Calculated properties

orthorhombic AgNCO (#63), Zn substitutional on Ag, 8.33% Zn; HSE06+D3(BJ); calculated widest gap near the Fermi level: 2.648 eV; calculated gap between filled and empty levels: 0.000 eV [expt.: undoped AgNCO (Cmcm): optical gap = 4.0 eV (optical)]
SnSi3 (Pmmn), neutral Si-on-Sn antisite, 32-atom cell; LAK; calculated widest gap near the Fermi level: 0.901 eV; calculated gap between filled and empty levels: 0.901 eV
monoclinic In7P6As (#8), Sb substitutional on P (site 6 of 6), 8.33% Sb; HSE06 hybrid DFT; calculated widest gap near the Fermi level: 1.030 eV; calculated gap between filled and empty levels: 1.030 eV
rhombohedral Al4C3 (#166), Se substitutional on C (5-fold site), 1 in 27; OFR2; calculated widest gap near the Fermi level: 1.491 eV; calculated gap between filled and empty levels: 0.000 eV [expt.: undoped Al4C3 (R-3m): band gap = 2.0 eV (approximate value)]
monoclinic ErH2O2Cl (#11), Lu substitutional on Er, 1 in 4; HLE17; calculated widest gap near the Fermi level: 0.215 eV; calculated gap between filled and empty levels: 0.215 eV
orthorhombic YAlO3 (#62), Pb substitutional on Y, 1 in 8; HSE12; calculated widest gap near the Fermi level: 4.551 eV; calculated gap between filled and empty levels: 1.403 eV; net spin moment of the cell: 1 μB; largest spin moment on one atom: 0.227 μB
In2Al5P4Sb3 (Cm), neutral P vacancy (site 2 of 4), 70-atom cell; DFT-LDA; calculated widest gap near the Fermi level: 0.434 eV; calculated gap between filled and empty levels: 0.000 eV
triclinic K2Cu3Ge5O14 (#2), Ga substitutional on Ge (site 3 of 3), 1 in 5; r2SCAN+rVV10; calculated widest gap near the Fermi level: 0.557 eV; calculated gap between filled and empty levels: 0.038 eV
alpha-WO3 (#129), Ga substitutional on W, 1 in 8; MS0; calculated widest gap near the Fermi level: 1.351 eV; calculated gap between filled and empty levels: 0.000 eV [expt.: undoped WO3 (P21/c): band gap = 2.7 eV]
Zr3GeO8 (I-42m), Cu substituting for Ge, 1 in 4; r2SCAN meta-GGA; calculated widest gap near the Fermi level: 3.389 eV; calculated gap between filled and empty levels: 0.668 eV
orthorhombic ordered PbS0.5Se0.5 (#47), neutral missing Pb atom (next to 4 S and 2 Se), 24-atom cell; HSE06 hybrid DFT; calculated widest gap near the Fermi level: 0.963 eV; calculated gap between filled and empty levels: 0.000 eV [expt.: undoped PbS0.5Se0.5 (alloy, Fm-3m): band gap = 0.33 eV (300 K)]
monoclinic Pb7S3Se4 (#12); HSE06 hybrid DFT; calculated widest gap near the Fermi level: 0.799 eV; calculated gap between filled and empty levels: 0.799 eV